{"compound": "MgBeZn2S4", "space_group": "R3m", "method": "r2SCAN meta-GGA", "remark": "doubtful", "average lattice thermal conductivity at 300 K [W/m·K]": 10.39, "c-axis component of the lattice thermal conductivity tensor at 300 K [W/m·K]": 6.472, "directionally averaged lattice thermal conductivity at 300 K without isotope scattering [W/m·K]": 10.88}
{"compound": "Zr2Pt2GePb", "space_group": "R3m", "method": "r2SCAN meta-GGA", "remark": "without LO-TO splitting", "top zone-centre optical mode [cm^-1]": 231}
{"compound": "KAuO2", "space_group": "Cmcm", "system": "+0.75% (001) biaxial strain", "method": "r2SCAN meta-GGA", "ΔE vs. the undeformed cell [meV per atom]": 0.455, "average in-plane normal stress (+ tensile, − compressive) [GPa]": 0.502}
{"compound": "HfTiSi", "space_group": "P-62m", "method": "HISS", "theoretical energy band gap [eV]": 0.00}
{"compound": "Zr2CN", "space_group": "P63/mmc", "method": "DFT (PBEsol)", "electrical resistivity at 300 K [μΩ cm]": 43.3}
{"compound": "Zn3CdO2Se2", "space_group": "C2", "method": "r2SCAN+D3(BJ)-ATM", "CBM effective mass [m0]": 0.11}
{"compound": "B2S2Te9", "space_group": "C2", "method": "r2SCAN+D3(BJ)", "crystal density [g/cm^3]": 5.398, "mean nearest-neighbour distance [Å]": 2.381, "lattice constant a [Å]": 12.10, "unit-cell edge length b [Å]": 5.708, "c-axis lattice parameter [Å]": 12.24, "conventional-cell β [deg]": 116.1}
{"compound": "RbKMgH4", "space_group": "I4mm", "system": "P = 15 GPa", "method": "DFT (PBEsol)", "ε_s": 6.2}
{"compound": "SrHN", "space_group": "Cmcm", "method": "HSE06 hybrid DFT", "theoretical energy band gap [eV]": 2.38}
{"compound": "ordered KZnP0.5As0.5", "space_group": "P-6m2", "method": "PET-OMat-S (machine-learned potential)", "volume [A^3/atom]": 26.2}
{"compound": "MgCu2GeTe4", "space_group": "I-42m", "method": "r2SCAN meta-GGA", "volume [A^3/atom]": 28.4}
{"compound": "ordered Cs0.5Rb1.5Te", "space_group": "P-4m2", "method": "PET-OMat-S (machine-learned potential)", "remark": "without LO-TO splitting", "top zone-centre optical mode [cm^-1]": 82}
{"compound": "ordered YSc0.5Ga0.5N2", "space_group": "Pmmm", "system": "using the Y2ScInN4 cell parameters", "method": "M06-SX", "theoretical energy band gap [eV]": 1.70}
{"compound": "CuHg2AlTe4", "space_group": "Cm", "method": "MACE-MPA-0 (machine-learned potential)", "formation energy from the elements [eV per atom]": -0.24}
{"compound": "In4NP3", "space_group": "R3m", "system": "+3% (0001) biaxial strain", "method": "HSE06 hybrid DFT", "ΔE vs. the undeformed cell [meV per atom]": 18.53, "average in-plane normal stress (+ tensile, − compressive) [GPa]": 4.147}
{"compound": "Cd5SSe3Te", "space_group": "R3m", "method": "DD-r2SCANH", "theoretical energy band gap [eV]": 1.13}
{"compound": "SrAgF4", "space_group": "I4/mcm", "system": "using the CaAgF4 cell parameters", "method": "optB88-vdW", "density of states N(E) averaged over approximately E_F ± 0.4 eV [states/eV per atom]": 0.456}
{"compound": "Bi2STeBr2", "space_group": "P3m1", "method": "HSE06+D3", "crystal density [g/cm^3]": 6.175, "mean nearest-neighbour distance [Å]": 2.929, "lattice constant a [Å]": 4.168, "c-axis lattice parameter [Å]": 13.18, "Br-site bond length averaged over the 3 nearest neighbours [Å]": 3.061}
{"compound": "Cs2SrMg2S4", "space_group": "C2/m", "system": "-1.6% (001) biaxial strain", "method": "DFT (PBEsol)", "theoretical energy band gap [eV]": 2.78}
{"compound": "Rb2SiF2Cl4", "space_group": "C2/m", "method": "AM05", "CBM effective mass [m0]": 0.79}
{"compound": "CaSnTeO6", "space_group": "P312", "method": "PET-MAD-S 1.6 (machine-learned potential)", "volume [A^3/atom]": 13.5}
{"compound": "SbF3", "space_group": "Ama2", "method": "rVV10", "volume [A^3/atom]": 15.8, "experiment": "volume 16.76 Å³/atom (diffraction)"}
{"compound": "ScTe", "space_group": "P63/mmc", "system": "+0.8% (0001) biaxial strain", "method": "HSE06 hybrid DFT", "frequency of the lowest Γ-point optical mode (negative values denote imaginary frequencies) [cm^-1]": 75.45}
{"compound": "Pt2Al3", "space_group": "P-3m1", "method": "r2SCAN+rVV10", "volume [A^3/atom]": 15.8}
{"compound": "Pt3TeS2Se3", "space_group": "Cm", "system": "-2% uniaxial strain along [010]", "method": "HSE06+D3(BJ)", "volume [A^3/atom]": 19.1}
{"compound": "Co2RhAl3", "space_group": "P4/mmm", "method": "PBEsol+DMFT", "largest persistent d-electron local moment in the paramagnet [μB]": 0.192, "maximum instantaneous local moment of a d shell [μB]": 1.337, "m*/m_band": 1.445}
{"compound": "Fr2CuAgSO3", "space_group": "Cm", "method": "r2SCAN meta-GGA", "remark": "doubtful: the cell and its end members may not have kept one structure", "energy relative to the composition-weighted average of Fr2CuAgO4 and Fr2CuAgS4 in their Amm2 forms [meV per atom]": 48.46}
{"compound": "KOsF6", "space_group": "R-3m", "method": "HSE06 hybrid DFT", "crystal density [g/cm^3]": 4.383, "mean nearest-neighbour distance [Å]": 2.010, "lattice constant a [Å]": 7.684, "c-axis lattice parameter [Å]": 7.631}
{"compound": "Hf2Co", "space_group": "I4/mcm", "method": "HSE06 hybrid DFT", "volume [A^3/atom]": 17.9}
{"compound": "ordered Cs0.5K0.5MgSb0.25As0.75", "space_group": "I4mm", "system": "+1.5% (001) biaxial strain", "method": "PET-OMAD-S (machine-learned potential)", "ΔE vs. the undeformed cell [meV per atom]": 2.022, "average in-plane normal stress (+ tensile, − compressive) [GPa]": 0.694}
{"compound": "Zr2Fe", "space_group": "Cmcm", "method": "DFT-LDA", "density of states N(E) averaged over approximately E_F ± 0.2 eV [states/eV per atom]": 0.887, "max. atomic spin moment m_s [μB]": 0.001}
{"compound": "Ti4CN3", "space_group": "P-3m1", "method": "HISS", "density of states N(E) averaged over approximately E_F ± 0.2 eV [states/eV per atom]": 0.236}